| Formula | Space group | System | Method | Remark | Result | experiment |
|---|---|---|---|---|---|---|
| TiTa5Al2C4 | P-3m1 | V substituting for Ta (site 2 of 3), 1 in 20 | r2SCAN+SOC | doubtful: it includes the strain energy of another functional's geometry | substitutional energy 0.25 eV | - |
| MgZnO2 | Pmmn | - | r2SCAN | doubtful: it includes the strain energy of another functional's geometry | formation energy per atom -2.30 eV atom⁻¹ | - |
| MoPt4Rh4 | I4/mmm | (1 0 0) surface plane, 12.2 Å thick | HSE06 | doubtful: it includes the strain energy of another functional's geometry | specific surface energy 2.53 J m-2 | - |
| indium bismuthide (InBi) | P4/nmm | (1 0 1) surface plane, 10.4 Å thick | r2SCAN | doubtful | density of electronic states g(E) within roughly 0.2 eV on either side of the Fermi level 0.231 states/eV per atom | - |
| Mg4Rh5Zn | P4/mmm | - | PET-OMAD-S (machine-learned potential) | - | C44 85.94 GPa; isotropic Poisson ratio (VRH) 0.283; v_L (polycrystal) 5.285 km/s; isotropic aggregate V_S 2.907 km/s; Debye temperature derived from elastic moduli 397.3 K | - |
| BiPd4SbSr2 | C2/c | - | r2SCAN | - | average distance d_avg from Bi to the 6 nearest atoms 2.829 Å; average distance d_avg from Sb to the 6 nearest atoms 2.712 Å | - |
| zirconium titanate (ZrTiO4) | P2_1 | - | r2SCAN | - | theoretical band gap E_g 3.07 eV | ZrTiO4 (alloy, Pbcn): band gap 3.65 eV (diffuse reflectance at room temperature) |
| Mo5Ta4Ti | P4/mmm | - | PET-OMat-S (machine-learned potential) | - | formation energy per atom -0.15 eV atom⁻¹ | - |
| Cs4FeO3 | P-1 | V(Cs)^{×} (site 4 of 4), 32-atom supercell, referenced to the pure elements | r2SCAN+rVV10 | doubtful: it includes the strain energy of another functional's geometry | ΔE_f 1.16 eV | - |
| La4In2O | I4/mmm | (100) surface, 12.2 Å film | r2SCAN+D3(BJ) | - | specific surface energy 1.04 J m-2 | - |
| Ag2CuMg | Fm-3m | (1 1 0) surface plane, 6.7 Å thick | PBEsol | doubtful: the k-mesh, or the interpolation on it, may be too coarse | E_vac − E_F 4.26 eV | - |
| Ga2InP2Sb | Cm | V(Ga)^{×} (next to 2 P and 2 Sb), 36-atom supercell, referenced to the pure elements | HSE06 | doubtful: it includes the strain energy of another functional's geometry | ΔE_f 3.57 eV | - |
| strontium iodide (SrI2) | R-3m | free-standing 2D crystal, 3 monolayers | rVV10 | - | EA 3.04 eV | - |
| S7SeTaW3 | Pm | Cu(i)^{×}, cell size N_atoms = 24 | rVV10 | - | density of electronic states g(E) within roughly 0.4 eV on either side of the Fermi level 0.147 states/eV per atom | - |
| americium(III) chloride (AmCl3) | P6_3/m | (0001) surface plane, 8.2 Å thick | PBEsol | doubtful | E_vac − E_F 6.07 eV | - |
| Cs4RuO4 | - | (010) film, about 13 Å thick (on the ordered crystal's own axes), with S for the outermost O | HSE06 | doubtful: the cells may differ in a second way, such as a distortion that only some of them made, so their differences needn't come from the stated change | maximum spin magnetic moment on a single atom 1.162 μ_B | - |
| Mn3Sn | P6_3/mmc | (0001) surface plane, 4.2 Å thick | PBEsol | - | specific surface energy 1.86 J m-2 | - |
| AgCl6CsTe | P312 | (11-20) surface plane, 3.5 Å thick | HSE06 | doubtful: a missing or small moment may come from starting with too little spin, or none | E_vac − E_VBM 6.39 eV | - |
| GaIn2Zr | P4/mmm | V(Ga)^{×}, cell size N_atoms = 32 | HSE12 | - | density of electronic states g(E) within roughly 0.4 eV on either side of the Fermi level 0.343 states/eV per atom | - |
| AlAs3Ga2 | C2 | (1 0 0) surface plane, 18.0 Å thick | rSCAN | - | E_vac − E_VBM 5.36 eV | - |
| In2S3 | Cc | - | r2SCAN | - | strong-absorption onset (α = 10 μm⁻¹) 3.201 eV; reflectivity at 589 nm 20.52 %; n(589 nm) 2.656; imaginary part of the refractive index at 589 nm 0.020; n(193 nm) 2.197; imaginary part of the refractive index at 193 nm 1.784 | In2S3 (γ, P-3m1): refractive index 2.84 (300 K, Sb-doped) |
| CaCu4Zn4 | I4/m | - | PBEsol | doubtful: the cell is unstable against strain in DFT | C11 70.80 GPa; C12 96.02 GPa; C13 39.57 GPa; C33 176.4 GPa; C44 17.10 GPa | - |
| BaRh2Zn | R3m | (11-20) surface, 6.6 Å film | HISS+SOC | - | density of electronic states g(E) within roughly 0.2 eV on either side of the Fermi level 0.366 states/eV per atom | - |
| Cl6Mg2Mn | C2/m | - | r2SCAN | doubtful | harmonic average of the effective mass of holes over crystal directions 1.554 mₑ | - |